First-principles data

Compound & Space group & System & Functional & Result & experimental value \\
\hline
orthorhombic Rb2Li2TeSe & Imma & - & DFT (PBEsol) & V/N 28.7 Å³ per atom & - \\
Pt4Cu & I4/mmm & - & EAM (force field) & bulk modulus K 244 GPa & - \\
Ga2SbBi & P-4m2 & on the lattice of In2SbBi & r2SCAN meta-GGA & average DOS within approximately ±0.2 eV of the Fermi level 0.081 states/eV per atom & - \\
Ba2HFCl2 & P-4m2 & - & optPBE-vdW & E_form -2.68 eV/atom & - \\
A15 Mo3Ga & - & - & DFT-LDA & V/N 14.5 Å³ per atom & volume = 15.06 Å³/atom (30 K, diffraction) \\
monoclinic Cs2PuBr5Cl & Cm & - & PET-OMat-S (machine-learned potential) & E_form -1.86 eV/atom & - \\
TiVPd2Si4 & P4/mmm & - & PET-OMat-S (machine-learned potential) & E_form -0.42 eV/atom & - \\
tetragonal LiCa2PSe & P4/mmm & (001) plane strained biaxially by -4.5% & DD-r2SCANH & calculated smallest direct gap 2.588 eV & - \\